Within GGA-PBEsol, ordered Mg$_{0.75}$Zn$_{0.25}$S (#166) (at 6 GPa) is found to have an a of 3.561 Å, a cell length c of 34.84 Å, a density of 3.470 g/cm^3, a mean distance to the closest neighbouring atom of 2.509 Å and a mean S-site bond distance (CN = 6) of 2.517 Å.

Within GGA-PBE, ordered Ba$_{0.5}$Sr$_{0.5}$RuO$_3$ (#44) is found to have an a of 5.663 Å, a b lattice parameter of 7.997 Å, a cell length c of 5.704 Å, a density of 6.726 g/cm^3 and a mean distance to the closest neighbouring atom of 2.132 Å.

BGa$_3$In$_4$N$_8$ (#6) was studied in GGA-PBE, where its a equals 5.797 Å, its b lattice parameter equals 3.337 Å, its cell length c equals 10.77 Å, its density equals 6.307 g/cm^3, its mean distance to the closest neighbouring atom equals 1.918 Å and its conventional unit-cell parameter β equals 91.10 degrees.

B$_2$Gd$_3$Ni$_7$ (#194) was studied in PBE+U, where its a equals 5.120 Å and its cell length c equals 14.36 Å. Measurements on it find a = 5.115 Å (298 K).

Within LDA, ilmenite CdO$_3$Sn is found to have an a of 5.450 Å, a cell length c of 14.79 Å, a density of 7.311 g/cm^3, a mean distance to the closest neighbouring atom of 2.077 Å, a minimum first-shell distance around Sn of 2.045 Å and a longest Sn bond length in the first coordination shell of 2.108 Å. In experiments on CdO3Sn (R-3), a = 5.453, c = 14.96 Å. In experiments on CdO3Sn (perovskite type, Pnma), the density is 7.615 g/cm³ (X-ray cell volume).

Ga$_2$NP (#156) ([0001] axis strained uniaxially by +2.4%) was studied in r²SCAN, where its a equals 3.498 Å, its cell length c equals 5.976 Å, its density equals 4.837 g/cm^3, its mean distance to the closest neighbouring atom equals 2.080 Å, its minimum first-shell distance around N equals 1.980 Å and its longest N bond length in the first coordination shell equals 2.102 Å.

Ge$_2$N$_2$O (#36) was studied in GGA-PBEsol, where its a equals 9.344 Å, its b lattice parameter equals 5.783 Å, its cell length c equals 5.127 Å, its density equals 4.539 g/cm^3 and its mean distance to the closest neighbouring atom equals 1.790 Å. Measurements on it find a = 9.312, b = 5.755, c = 5.105 Å (time-of-flight neutron diffraction, on the paper's own axes).

Within PBE+U, Al$_2$Gd$_2$PPt$_6$ (#38) is found to have an a of 3.954 Å, a b lattice parameter of 17.91 Å and a cell length c of 5.552 Å.

PdPt$_3$Si$_4$ (#6) (-2.4% biaxial strain parallel to (001)) was studied in GGA-PBE, where its a equals 5.512 Å, its b lattice parameter equals 3.506 Å, its cell length c equals 6.177 Å, its density equals 11.18 g/cm^3, its mean distance to the closest neighbouring atom equals 2.432 Å and its minimum first-shell distance around Pd equals 2.432 Å.

Within GGA-PBEsol, HfO$_9$Pb$_3$SnZr (#6) ([100] axis strained uniaxially by -0.5%) is found to have an a of 5.883 Å, a b lattice parameter of 4.114 Å, a cell length c of 9.205 Å, a density of 9.074 g/cm^3, a mean distance to the closest neighbouring atom of 2.100 Å and a minimum first-shell distance around Hf of 1.990 Å.

ordered K$_{1.5}$Na$_{0.5}$CrO$_4$ (#164) (at 6 GPa) was studied in GGA-PBE, where its a equals 5.645 Å, its cell length c equals 7.321 Å, its density equals 3.060 g/cm^3, its mean distance to the closest neighbouring atom equals 1.894 Å, its minimum first-shell distance around Cr equals 1.630 Å and its longest Cr bond length in the first coordination shell equals 1.655 Å. In the lab, K1.5Na0.5CrO4 (P-3m1) at ambient pressure shows a = 5.858, c = 7.523 Å. In the lab, K1.5Na0.5CrO4 (hexagonal, P-3m1) at ambient pressure shows a density of 2.767 g/cm³.

F$_2$NbP$_2$Pt (#156) (at 1.5 GPa) was studied in rev-vdW-DF2, where its a equals 3.261 Å, its cell length c equals 10.60 Å, its density equals 6.598 g/cm^3, its mean distance to the closest neighbouring atom equals 2.317 Å and its mean Nb-site bond distance (CN = 6) equals 2.364 Å.

Hf3Zr2N5 (Immm) (-1% biaxial strain in the (100) plane) was studied in r²SCAN, where its a equals 3.233 Å, its b lattice parameter equals 4.497 Å, its cell length c equals 15.91 Å, its density equals 11.31 g/cm^3, its mean distance to the closest neighbouring atom equals 2.243 Å and its minimum first-shell distance around N equals 2.235 Å.

Within GGA-PBE, 4H-CSi (#186) (+4.5% biaxial strain parallel to (0001)) is found to have an a of 3.233 Å, a cell length c of 10.05 Å, a density of 2.927 g/cm^3, a mean distance to the closest neighbouring atom of 1.907 Å, a minimum first-shell distance around C of 1.904 Å and a longest C bond length in the first coordination shell of 1.964 Å. When unstrained CSi (4-layer polytype, P63mc) is measured, the density is 3.21 g/cm³ (ceramic, sintered, mixed 4H/6H, powder with 0.6 wt% O). When unstrained CSi (4H, P63mc) is measured, a = 3.08 Å (may contain about 1 at% Al, X-ray diffraction).

ordered Cd$_{0.5}$Zn$_{0.5}$Te (#156) was studied in GGA-PBE, where its a equals 4.510 Å, its cell length c equals 7.457 Å, its density equals 5.475 g/cm^3 and its mean distance to the closest neighbouring atom equals 2.729 Å.

Within GGA-PBE, ordered W$_{0.5}$Mo$_{0.5}$N (#25) (+2% biaxial strain parallel to (010)) is found to have an a of 2.929 Å, a b lattice parameter of 2.844 Å, a cell length c of 5.080 Å, a density of 12.08 g/cm^3, a mean distance to the closest neighbouring atom of 2.190 Å and a minimum first-shell distance around Mo of 2.207 Å.